Computed values

compound & symmetry & theory & mean atomic volume [Å^3/atom] & measured \\
\hline
Ti$_{6}$PtPb & No. 115 & r2SCAN meta-GGA & 17 & - \\
Li3CaSi8 & P-3m1 & r2SCAN meta-GGA & 20 & - \\
SrPb4Te5 & I4/m & r²SCAN+rVV10 & 35 & - \\
La2GeS & I41/amd & r2SCAN meta-GGA & 28 & - \\
NaCaAg$_{4}$ & No. 216 & r2SCAN meta-GGA & 21 & - \\
BaSnTeO$_{6}$ & No. 149 & r2SCAN meta-GGA & 16 & - \\
CsNbO2F2 & Pc & DFT (PBEsol) & 17 & - \\
K$_{2}$NiO$_{3}$ & No. 63 & r²SCAN+U & 15 & - \\
CuAmO$_{2}$ & No. 194 & r²SCAN+U & 17 & - \\
Na$_{2}$BaTe & No. 139 & r²SCAN+rVV10 & 42 & - \\
Pd$_{2}$Au$_{3}$ & No. 12 & DFT (PBEsol) & 16 & - \\
half-Heusler TiIrSb & F-43m & optB86b-vdW & 19 & - \\
As$_2$Ga$_4$KNi & R$\bar{3}$m & DFT (PBEsol) & 20 & - \\
Ta6AlSn & Pm-3 & DFT (PBEsol) & 18 & - \\
HgCdSnS$_{4}$ & No. 82 & r²SCAN+rVV10 & 25 & - \\
Be$_{2}$Si$_{8}$C$_{9}$ & No. 115 & r2SCAN meta-GGA & 10 & - \\
Li$_{2}$In$_{3}$Ge$_{3}$ & No. 156 & r2SCAN meta-GGA & 23 & - \\
Pt$_{3}$B$_{2}$ & No. 194 & r2SCAN meta-GGA & 12 & - \\
NbMoO$_{2}$F$_{6}$ & No. 5 & r²SCAN+U+rVV10 & 13 & - \\
NbV3O10 & P21 & r²SCAN+U & 15 & - \\
tetragonal ReSi$_{2}$ & - & r2SCAN meta-GGA & 13 & volume = 12.58 Å³/atom (diffraction) \\
LiMg$_{2}$Sc$_{2}$AsS$_{4}$ & No. 12 & r²SCAN+rVV10 & 18 & - \\
ZnTiN$_{2}$ & No. 33 & r2SCAN meta-GGA & 12 & - \\
Ti$_{2}$BS & No. 194 & r2SCAN meta-GGA & 13 & - \\